DFT results

alpha′-alane | HSE06 | calculated band gap: 4.1 eV [measured: AlH3 (R-3c): optical gap = 3.72 eV (powder, UV-vis diffuse reflectance absorption edge)]